Calculated properties

| Compound | Space group | System | Theory | Remark | Result | experiment |
|---|---|---|---|---|---|---|
| 12R-lead iodide | - | - | r2SCAN+rVV10 | - | theoretical band gap 2.59 eV | PbI2 (P-3m1): band gap = 2.32 eV (298 K, direct) |
| HfO2: polar orthorhombic HfO2 with 1 La and 2 O added, and 1 Hf removed, in charge state −1, structure efe20f | - | - | Our DFT code (PBEsol) | - | energy from the start 0.25 eV | - |
| SmVB$_{4}$ | Pbam, No. 55 | - | r²SCAN | - | density 6.52 g/cm³; energy above competing phases 32 meV/atom; states at Fermi level 0.19 per eV per atom | - |
| HfSn2O4 | P42/mbc | - | r²SCAN | - | net magnetic moment 0.00 μB per atom | - |
| PtSnO4 | P21/c | (11-1) surface | band alignment in G0W0 (on r2SCAN's bands) | - | ionisation energy by G0W0 7.84 eV; electron affinity by G0W0 at the most stable face 5.23 eV | - |
| HgSnCl$_{6}$ | P312, No. 149 | - | r2SCAN+rVV10 | - | formation energy -1.02 eV per atom | - |
| aluminum hydride | R$\bar{3}$c, No. 167 | $\mathrm{H_{i}}$ | r2SCAN, against HSE06's band edges | - | interstitial hydrogen's acceptor level above the valence-band top 3.44 eV | - |
| Ni$_{2}$Ta$_{9}$S$_{6}$ | P$\bar{6}$2m, No. 189 | - | r²SCAN | - | density 10.66 g/cm³; energy above competing phases -23 meV/atom; cohesive energy 6.65 eV/atom; states at Fermi level 0.33 per eV per atom | - |
| 1000 °C-grown ZnSe + 7% ZnS alloy (anion share 0.18, N dopant at 10^16.89 atoms/cm³) | - | - | VASP (PBEsol) | in holes, at the solubility limit | log10 of the doping limit per cm³ 18.11 | - |
| NaHf$_{4}$Ru$_{3}$Au$_{2}$ | P4/mmm, No. 123 | - | r²SCAN | - | net magnetic moment 0.00 μB per atom | - |
| rubidium germanium chloride | R3m, No. 160 | - | r2SCAN+rVV10 | - | volume 29.5 Å³ per atom | RbGeCl3 (P21/m): volume = 30.86 Å³/atom (diffraction) |
| LiY$_{2}$Rh$_{3}$ | R$\bar{3}$m, No. 166 | - | r²SCAN | - | net magnetic moment 0.00 μB per atom | - |
| CsTi$_{2}$Se$_{3}$S | R$\bar{3}$m, No. 166 | - | PBE | - | theoretical band gap 0.00 eV | - |
| W$_{2}$SCl$_{2}$ | Cmcm, No. 63 | - | HSE06 | - | theoretical least direct gap 2.06 eV | - |
| Na$_{6}$AuSc$_{5}$O$_{12}$ | C2/m, No. 12 | - | r²SCAN | - | net magnetic moment 0.00 μB per atom | - |
| Si in Ge(001) in the presence of I (Δμ = −0.47 eV) | - | - | VASP (PBE) | - | surface energy 0.768 J/m²; mean surface stress 0.114 N/m; distance to a phase boundary 0.045 eV; segregation energy -0.0649 eV | - |
| β-sodium azide | - | - | HSE06+D3 | - | theoretical band gap 5.42 eV | - |
| Ba$_{3}$Cd$_{2}$Zn$_{4}$O$_{9}$ | C2/m, No. 12 | - | LDA | - | volume 13.5 Å³ per atom | - |
| SnSe:Na ([Na] = 10^20.45 cm⁻³, growth temperature 700 °C, anion share 0.8) | - | - | Our DFT code (r2SCAN) | - | log10 of the holes per cm³ 20.50; log10 of the compensating charge per cm³ 17.08; supersaturation -0.0975 eV | - |
| InP with 2×10¹³ cm⁻³ Mg at +0.5% strain | - | - | VASP (PBEsol) | - | binding energy 29.3 meV; rms radius 3.40 nm; freeze-out temperature 39.2 K | - |
| RbPd2P2 | I4/mmm | - | PBE | - | formation energy -0.47 eV per atom | - |
| RaPtCu | P6$_{3}$/mmc, No. 194 | - | r2SCAN+rVV10 | - | formation energy -0.39 eV per atom | - |
| GdRuP | P4/nmm, No. 129 | - | r²SCAN | - | largest atomic moment 7.22 μB; magnetisation 0.00 T; size of the spin polarisation at Fermi level 0.0 %; lead of parallel spins over the best other order -39 meV per magnetic atom | - |
| TaW (B$_{2}$) phase at W richness 0 | - | - | PBE | - | mean surface energy 2.49 J/m²; spread of the work function 444 meV; mean surface stress 1.59 N/m | - |
| NbSe$_{2}$Cl$_{2}$ | C2/m, No. 12 | - | HSE06+D3 | - | theoretical band gap 1.33 eV | - |
| Hg knocked out of GaSb at −1.1% strain | - | - | PBEsol with the dimer method | - | barrier against return 0.0275 eV | - |
| ordered Mg$_{0.5}$Zn$_{0.5}$S | I$\bar{4}$2d, No. 122 | - | r²SCAN | - | theoretical band gap 3.39 eV | - |
| 4H-Ag | P63/mmc | (10-11) surface | r²SCAN | - | surface energy 0.98 J/m² | Ag (Fm-3m): mean surface energy = 1.14 J/m² (crystal-vapour) |
| Al$_{4}$GeAs$_{2}$I$_{2}$ | C222$_{1}$, No. 20 | - | HSE06+D3 | - | formation energy -0.41 eV per atom | - |
| HP-bismuth oxide | - | - | r²SCAN | - | formation energy -1.25 eV per atom | Bi2O3 (P21/c): formation enthalpy = -137.1 kcal/mol (291 K) |
| wakefieldite (yttrium orthovanadate) | - | - | r2SCAN+rVV10 | - | theoretical band gap 3.33 eV | band gap = 3.8 eV (zircon, single crystal, optical absorption and reflectance) |
| MgSnI$_{4}$ | C2/m, No. 12 | - | vdW-DF-cx | - | volume 37.4 Å³ per atom | - |